First-principles data

formula, space group, case, theory, remark, result, measured
VTiP2, Imm2, -, GGA-PBE, -, total magnetic moment per atom 0.07 μB per atom, -
NiAs, F-43m, -, PET-OMat-S (machine-learned potential), -, energy relative to the P63/mmc phase 336.7 meV per atom, -
Al4P2AsSb, P-42m, -, MACE-MPA-0+D3(BJ) (machine-learned potential), -, mean atomic volume 22.6 Å³ per atom, -
ZnO, P42/mnm, -, PBE+D4, -, mean atomic volume 12.7 Å³ per atom, "ZnO (P63mc): volume 11.90 Å³/atom (293 K, diffraction)"
MoSSe, P63mc, +2.4% biaxial strain in the (0001) plane, PBE+D3(BJ), -, ε⊥ (normal to the (0001) plane) -0.861 %, -
T1-phase NaNbO3, Cmcm, -1.5% biaxial strain in the (001) plane, GGA-PBEsol, doubtful, CBM effective mass 0.44 m₀, -
matlockite PbFCl, -, "biaxially strained by +3% in the (001) plane, cell otherwise fixed", GGA-PBE, -, CBM effective mass 0.49 m₀, -
Al2Cu, Fm-3m, in the unit cell of AuAl2, PET-OMAD-S (machine-learned potential), -, vL (polycrystal) 5.124 km s⁻¹; polycrystalline transverse sound velocity 3.171 km s⁻¹; elastic-constant Debye temperature TD 396.9 K, "unstrained Al2Cu (I4/mcm): Debye temperature 402 K (single crystal, from elastic constants, pulse-echo-overlap elastic constants at 4.2 K)"